## Ga<sub>5</sub>PAs<sub>4</sub> (Cm), neutral vacancy on the As sublattice (site 4 of 4), 30-site supercell
r²SCAN results
mean outward shift of the defect site's first shell of neighbours: -0.204 Å
largest shift of a host atom: 0.596 Å

## GaAl5As6 (Pmm2)
r²SCAN results
lattice constant a: 4.016 Å
lattice constant b: 12.05 Å
lattice constant c: 5.670 Å
density: 3.960 g/cm³
mean distance to the nearest neighbour: 2.457 Å
mean distance from Ga to its 4 nearest neighbours: 2.459 Å

## MgPt2In3 (R3m), neutral Mg vacancy, 24-atom cell, from the pure elements
r²SCAN results
remark: doubtful: it includes the strain energy of another functional's geometry
defect formation energy: 2.32 eV

## B4 magnesium selenide
PBEsol results
volume: 26.1 Å³/atom

## B4 magnesium oxide, neutral H in an interstitial position, 36-site supercell, μ_Mg at the Mg-rich limit
PET-OMat-S (machine-learned potential) results
defect formation energy: 1.97 eV

## PtNiSi (I-4m2)
PW91 results
density of states within about 0.2 eV of the Fermi level: 0.498 states/eV per atom
mean Fermi velocity: 5.782 10⁵ m/s

## Al<sub>3</sub>As<sub>2</sub>Sb(11-20) surface (P3m1), d<sub>slab</sub> = 4.1 Å
r²SCAN+rVV10 results
remark: doubtful: it includes the strain energy of another functional's geometry
surface energy: 0.68 J/m2

## Hf<sub>3</sub>ZrSe<sub>8</sub> (P2/m), neutral vacancy on the Se sublattice (site 4 of 4), 24-atom supercell, elemental reference states
PET-OMat-S+D3(BJ) (machine-learned potential) results
defect formation energy: 3.69 eV

## Ge4Si (C2/m), (100) surface, 11.4 Å film, hydrogen-capped
LDA results
remark: doubtful: the cell's symmetry or starting geometry may have kept it from a lower structure
surface energy relative to the bulk and H2 molecules: 0.335 J/m²

## MoWO<sub>6</sub> (P4/mmm), vanadium substituting for W, substitution level 1/4
PBE results
theoretical gap between filled and empty levels: 0.000 eV

## MgPb (C2/m), (100) surface, 5.5 Å film
LDA results
remark: doubtful
density of states within about 0.2 eV of the Fermi level: 0.474 states/eV per atom

## Al<sub>5</sub>P<sub>2</sub>As<sub>2</sub>Sb(010) surface (Imm2), d<sub>slab</sub> = 8.1 Å
r²SCAN results
electron affinity: 4.18 eV

## In4SbAs3 (P-43m), Sn substituting for Sb, 1 in 4
PBE results
lattice constant a: 6.308 Å
mean distance from the doped site to its 4 nearest neighbours: 2.790 Å
change in volume per atom: 0.101 %

## HfZrV<sub>2</sub>S<sub>8</sub> (P1)
MACE-MPA-0 (machine-learned potential) results
transverse speed of sound in a polycrystal: 2.539 km/s
elastic Debye temperature: 323.4 K

## GeSi5 (P-1), C substituting for Ge, 1 in 4
LDA results
theoretical gap between filled and empty levels: 0.067 eV

## VMnP(100) surface (P4/nmm), d<sub>slab</sub> = 8.7 Å
WC results
remark: doubtful: it includes the strain energy of another functional's geometry
surface energy: 2.44 J/m2

## InGaAl2P4 (R3m, rhombohedral), Ga_{P}⁰ (next to 3 Al and 1 Ga), 32-atom host supercell, chemical potentials taken from the elemental phases
revPBE results
remark: doubtful: it includes the strain energy of another functional's geometry
defect formation energy: 3.21 eV

## Ba<sub>2</sub>Sr<sub>2</sub>HfZr<sub>3</sub>O<sub>12</sub> (P4mm)
PBEsol results
mean electron mass: 0.48 m_e

## Ga2CO (P3m1), (11-20) surface, 5.0 Å film
PBEsol results
surface energy: 1.35 J/m2

## rhodium dioxide (RhO<sub>2</sub>) (P4<sub>2</sub>/mnm), (001) facet, d<sub>slab</sub> = 6.2 Å
PBE results
surface energy: 1.71 J/m2

## VTaO<sub>4</sub> (I4<sub>1</sub>md)
SCAN results
remark: doubtful: it includes the strain energy of another functional's geometry
energy of formation: -2.97 eV/atom

## AuAl, (100) film, about 13 Å thick
PBE results
lattice constant a: 3.380 Å
lattice constant b: 6.471 Å
mean distance to the nearest neighbour: 2.607 Å
height between the outermost atoms: 11.33 Å

## monoclinic indium monoselenide (C2/m), 2D sheet, 2-layer slab
r²SCAN results
theoretical smallest direct gap: 2.053 eV
experiment: bulk InSe (layered): smallest direct gap = 1.42 eV (optical)

## PtSSe (C2/m)
rev-vdW-DF2 results
lattice constant a: 11.75 Å
lattice constant b: 3.682 Å
lattice constant c: 6.375 Å
density: 8.743 g/cm³
mean distance to the nearest neighbour: 2.448 Å
β of the conventional cell: 122.5 °

## CdZnSeTe(11-20) surface (R3m), d<sub>slab</sub> = 4.4 Å
PBE results
theoretical smallest direct gap: 2.041 eV

## PdTe2, (10-10) film, about 10 Å thick, with S for the outermost Te
PBEsol results
density of states within about 0.2 eV of the Fermi level: 0.473 states/eV per atom

## ThReB<sub>4</sub> (Cmmm)
PET-MAD-S 1.6 (machine-learned potential) results
volume: 10.9 Å³/atom

## scheelite-type lead tungstate
LDA results
lattice constant a: 5.401 Å
lattice constant c: 11.63 Å
density: 8.909 g/cm³
mean distance to the nearest neighbour: 1.917 Å
shortest distance between two atoms: 1.792 Å
experiment: a = 5.432, c = 12.048 Å (290 K, diffraction), density = 8.23 g/cm³ (scheelite, single crystal, X-ray density, X-ray diffraction)

## MgTa2O6 (P42/mnm), (001) surface, 4.6 Å film
PBEsol results
ionization energy: 7.31 eV

## Cd<sub>4</sub>ZnTe<sub>5</sub>(100) surface (Imm2), d<sub>slab</sub> = 9.2 Å
PET-MAD-S 1.6 (machine-learned potential) results
surface energy: 0.28 J/m2

## Ti<sub>3</sub>TaNb<sub>2</sub>C<sub>6</sub> (P2/m)
PET-OMAD-S (machine-learned potential) results
shear modulus (Hill average): 157.6 GPa
Young's modulus (Hill average): 392.3 GPa
highest zone-centre vibration of the computed cell: 677.1 cm⁻¹
energy of mixing from TiTaC2 and TiNbC2 in the P2/m structure: 0.122 meV/atom
Poisson's ratio (Hill average): 0.244
longitudinal speed of sound in a polycrystal: 7.774 km/s

## TiSi<sub>3</sub>O<sub>8</sub> (P3m1)
HSE06 results
theoretical band gap: 6.01 eV